Calculated properties

Calculations on TaNbV2O10 in Pm, #6 (at a pressure of 5 GPa) with GGA-PBE yield a volume per atom of 14 Å³ per atom.

With MACE-MPA-0+D3(BJ) (machine-learned potential), we obtain for InGaSeTe in P-6m2, #187 (at a pressure of 1 GPa) a volume per atom of 29 Å³ per atom.

With SevenNet-0 (machine-learned potential), we obtain for YVCoAu in Amm2 a volume per atom of 19 Å³ per atom.

Calculations on ordered Sn0.25Si0.75O2 in C2, #5 (under biaxial strain of -1.5% in the (001) plane) with rigid-ion Morse (force field) yield a volume per atom of 14 Å³ per atom.

With r2SCAN+rVV10, we obtain for hexagonal tungsten disulfide (under biaxial strain of +1.5% in the (0001) plane) a volume per atom of 19 Å³ per atom. In the lab, unstrained WS2 (P63/mmc) shows a volume of 17.68 Å³/atom (diffraction).

Calculations on CuSb4AlTe8 in C2/m, #12 with DFT-LDA yield a volume per atom of 28 Å³ per atom.

Calculations on bismuth scandate (BiScO3) in R3m, #160 with GGA-PBE yield a volume per atom of 15 Å³ per atom. When BiScO3 (C2) is measured, the volume is 13.73 Å³/atom (diffraction).

Calculations on VCo2 in P-3m1, #164 with GGA-PBE yield a volume per atom of 11 Å³ per atom.

With DFT-LDA, we obtain for PdNiSi in F-43m, #216 a volume per atom of 14 Å³ per atom.

With rigid-ion Morse (force field), we obtain for ordered Sn0.5Si0.5O2 in Cmmm, #65 (under biaxial strain of +1.6% in the (100) plane) a volume per atom of 10 Å³ per atom.

Calculations on B2 TiRu (at a pressure of 7.5 GPa) with r²SCAN yield a volume per atom of 14 Å³ per atom. Experimentally, TiRu (Pm-3m) at ambient pressure has a volume of 14.47 Å³/atom (diffraction).

With GGA-PBEsol, we obtain for HfNbN2 in P4/mmm a volume per atom of 11 Å³ per atom.

With GGA-PBEsol, we obtain for FeNiB2 in P21/m (-0.75% uniaxial strain along [100]) a volume per atom of 8 Å³ per atom.

Calculations on NaCuAlS3 in Imm2, #44 with GGA-PBE yield a volume per atom of 18 Å³ per atom.

Calculations on Mg2InGa3O8 in R-3m, #166 with SevenNet-l3i5 (machine-learned potential) yield a volume per atom of 11 Å³ per atom.

Calculations on hcp nickel in P63/mmc, #194 with GGA-PBEsol yield a volume per atom of 10 Å³ per atom. As measured, Ni (Fm-3m) has a volume of 10.94 Å³/atom (293 K, diffraction).